Q: What does MACE-MPA-0 (machine-learned potential) give for FePtNi in P3m1 (-1.5% biaxial strain in the (0001) plane)?
A: The energy relative to the unstrained cell is 7.299 meV/atom and the mean in-plane stress, positive in tension is -6.143 GPa.

Q: What does GGA-PBE give for ordered Mg₀.₅Cd₀.₅Cu₂SiSe₄ in Pm?
A: The volume is 23.5 Å³/atom.

Task: estimate the GGA-PBEsol result for ordered Mg₀.₅Cd₀.₅Ga₂O₄ in F4̄3m.
Answer: Poisson's ratio (Hill average) 0.335, longitudinal speed of sound in a polycrystal 6.660 km/s, transverse speed of sound in a polycrystal 3.320 km/s and elastic Debye temperature 498.6 K

Task: estimate the r²SCAN result for baddeleyite (ZrO₂) (biaxially strained by +2.25% in the (001) plane, cell otherwise fixed).
Answer: calculated band gap 4.10 eV
When unstrained ZrO2 (P21/c) is measured, the band gap is 5.5 eV.

Q: What does LDA give for NaAgO in F-43m?
A: The calculated band gap is 0.00 eV.

Task: estimate the r²SCAN result for 3C-SiC in F-43m (+2.4% shear strain between [001] and [110]).
Answer: hole mass (harmonic mean over directions) 0.498 m_e, energy relative to the unstrained cell 4.849 meV/atom and shear stress 6.266 GPa
Experimentally, unstrained SiC (3C, F-43m) has a hole mass of 0.45 m_e.

Task: estimate the LDA result for K₂GeWF₁₂ in Cmmm.
Answer: density 3.961 g/cm³, mean distance to the nearest neighbour 1.895 Å, lattice constant a 7.051 Å, lattice constant b 7.355 Å, lattice constant c 9.099 Å and mean distance from the Ge site to its 6 nearest neighbours 1.806 Å

Task: estimate the PET-OMAD-S (machine-learned potential) result for WMo2N3 in Cmc21.
Answer: bulk modulus 353 GPa

Task: estimate the GGA-PBE result for thortveitite-type Mg₂As₂O₇ (+3% equibiaxial strain in (010)).
Answer: energy relative to the unstrained cell 11.18 meV/atom and mean in-plane stress, positive in tension 4.811 GPa

Q: What does EAM (force field) give for PtAgNiAl in Pmmm (remark: doubtful: it relaxed to a cell whose proportions differ from the given one's by over 8%)?
A: The bulk modulus is 154 GPa.

Q: What does GGA-PBE give for Al₃P₂As in Cc?
A: The hole mass (harmonic mean over directions) is 0.311 m_e and the energy relative to the Imm2 order is -0.395 meV/atom.

Task: estimate the GFN1-xTB (tight binding) result for Ag₃IBr₂ in P3̄m1 (remark: without LO-TO splitting).
Answer: highest zone-center phonon frequency 136 cm-1

Task: estimate the LDA result for Si₂CGe in P4̄m2 (biaxially strained by +2% in the (001) plane, cell otherwise fixed).
Answer: density of states within about 0.2 eV of the Fermi level 0.170 states/eV per atom, energy relative to the unstrained cell 9.725 meV/atom and mean in-plane stress, positive in tension 5.040 GPa

Task: estimate the MS2 result for HfNbV₂O₈ in C2/m (FM ordering).
Answer: net magnetic moment 0.25 μB/atom

Q: What does CHGNet 0.3.0 (machine-learned potential) give for ZrCuSiAs-type LaMnAsO in P4/nmm (at 4 GPa)?
A: The volume is 19.0 Å³/atom.

Task: estimate the GGA-PBE result for NaBiS₂ in P4/mmm.
Answer: volume 23.3 Å³/atom

Task: estimate the LDA result for In₃SbSe₃Te₃ in Pm.
Answer: volume 27.1 Å³/atom

Q: What does LDA give for WMoTe4 in P-6m2 (remark: without LO-TO splitting)?
A: The highest zone-center phonon frequency is 295 cm-1.

Task: estimate the GGA-PBE result for RbSnBr3 in Pm-3m.
Answer: volume 40.3 Å³/atom

Q: What does GGA-PBE give for InSb (ε_[111] = +2.4%, uniaxial)?
A: The energy relative to the unstrained cell is 4.013 meV/atom and the uniaxial stress, positive in tension is 1.484 GPa.

Task: estimate the HSE06@PBE result for Mg2PCl in R3m.
Answer: calculated band gap 1.03 eV

Task: estimate the GGA-PBEsol result for a sheet of Sb₂S₃ (in-plane εxx = εyy = -0.75%).
Answer: electron affinity 4.20 eV

Task: estimate the r2SCAN+D3(BJ) result for ordered GaTe₀.₅Se₀.₅ in P3m1 (-0.8% equibiaxial strain in (0001)).
Answer: strain normal to the (0001) plane 0.464 %

Q: What does PBE+SOC give for ordered Mo₀.₂₅W₀.₇₅ in Ama2?
A: The volume is 16.2 Å³/atom.